Formula, Symmetry, System, Functional, Result, lab value
CaMg2Sb2, P-3m1, -, PBEsol, cell length a 4.642 Å; lattice constant c 7.465 Å; ρ 3.960 g cm⁻³; mean NN distance 2.920 Å, "a = 4.649, c = 7.561 Å (polycrystal, powder X-ray diffraction), density = 3.95 g/cm³ (Al2CaSi2 type, direct density measurement)"
InSc3O6, "Cm, monoclinic", "(010) biaxial strain, ε = +3.6%", PBE, cell length a 12.43 Å; lattice constant b 3.146 Å; lattice constant c 7.089 Å; ρ 4.320 g cm⁻³; mean NN distance 2.087 Å; shortest O nearest-neighbour distance 2.024 Å, -
TiSiO4, "F-43m, cubic", F-43m symmetry prior to optimization, PBEsol, cell length a 7.908 Å; ρ 1.880 g cm⁻³; mean NN distance 1.655 Å; smallest separation between any titanium atom and another atom 1.797 Å, -
HfFeSe, "F-43m, cubic", uniaxial strain ε = -1.2% along [111], PBEsol, cell length a 5.730 Å; ρ 11.06 g cm⁻³; mean NN distance 2.458 Å; shortest Se nearest-neighbour distance 2.454 Å; maximum first-shell Se–neighbour separation r_max 2.490 Å; average Poisson strain 0.386 %, -
RuNiAl2, "P4/mmm, tetragonal", -, PBE, cell length a 3.002 Å; lattice constant c 5.727 Å; ρ 6.877 g cm⁻³; mean NN distance 2.560 Å; shortest Al nearest-neighbour distance 2.560 Å; maximum first-shell Al–neighbour separation r_max 3.002 Å, -
Ba2CaOsO6, Fm-3m, at 3 GPa, PBEsol, cell length a 8.240 Å; ρ 7.133 g cm⁻³; mean NN distance 2.139 Å; average distance from the Os site to its 6 nearest neighbors 1.906 Å, "Ba2CaOsO6 (double perovskite, Fm-3m) at ambient pressure: a = 8.319 Å"
SrAl6ZrO12, C2, -3% biaxial strain in the (100) plane, PBE, cell length a 10.63 Å; lattice constant b 8.539 Å; lattice constant c 5.817 Å; ρ 3.683 g cm⁻³; mean NN distance 1.804 Å; shortest Sr nearest-neighbour distance 2.393 Å, -
SnGeSi2O8, "P1, triclinic", "(001) biaxial strain, ε = -3%", r2SCAN, cell length a 4.972 Å; lattice constant b 5.052 Å; lattice constant c 9.120 Å; ρ 3.270 g cm⁻³; mean NN distance 1.685 Å; shortest Ge nearest-neighbour distance 1.739 Å, -
K2TaNbO6, "P4/mmm, tetragonal", -, PBEsol, cell length a 3.988 Å; lattice constant c 7.977 Å; ρ 5.864 g cm⁻³; mean NN distance 2.157 Å, -
Ba3Mg2Bi3, P-4m2, at 4.5 GPa, PBE, cell length a 4.823 Å; lattice constant c 11.52 Å; ρ 6.740 g cm⁻³; mean NN distance 3.384 Å; shortest Ba nearest-neighbour distance 3.300 Å; maximum first-shell Ba–neighbour separation r_max 3.556 Å, -
Cu2ZnGeSe4, I-4, -, LDA, cell length a 5.499 Å; lattice constant c 10.95 Å; ρ 5.828 g cm⁻³; mean NN distance 2.359 Å; shortest Ge nearest-neighbour distance 2.402 Å; maximum first-shell Ge–neighbour separation r_max 2.402 Å, "a = 5.61 Å (X-ray diffraction); Cu2ZnGeSe4 (tetragonal stannite, I-42m): density = 5.54 g/cm³ (calculated from X-ray cell)"
VMoO5, "I4mm, tetragonal", -, PBE, cell length a 5.109 Å; lattice constant c 8.949 Å; ρ 3.226 g cm⁻³; mean NN distance 1.825 Å, -